Computed values

V2WMoS8 in P-6m2 by rev-vdW-DF2 → a-axis length 3.165 Å, c-axis length 24.17 Å, theoretical density 5.054 g cm⁻³, ⟨dNN⟩ 2.381 Å
Nb3VO8 in No. 65, -3% strain applied along the [010] axis by vdW-DF (remark: not the ground state) → N(E) within ~0.4 eV of EF 0.473 states/eV per atom, spin polarisation of the electronic states near the Fermi level 34.05 %, highest spin magnetic moment among all atomic sites 2.028 μB
bcc tantalum by GGA-PBEsol → mean atomic volume 17.7 Å^3/atom; vs experiment: volume 18.01 Å³/atom (diffraction)
MoSSe in No. 187, applied [11-20]–[1-100] shear of +6.75% by LDA → calculated minimum direct energy gap 0.862 eV
Fe7Ni in No. 12, +1.6% strain applied along the [100] axis by PET-OMat-S (machine-learned potential) → mean atomic volume 11.6 Å^3/atom
Au2Si in No. 194 by PET-OMAD-S (machine-learned potential) (remark: doubtful: it relaxed to a cell whose proportions differ from the given one's by over 8%) → mean atomic volume 16.5 Å^3/atom
Mg4Zn3O7 in No. 166 by GGA-PBEsol → formation energy -2.21 eV/atom
Co3VAlO6 in Cm by PBE+U → formation energy -1.91 eV/atom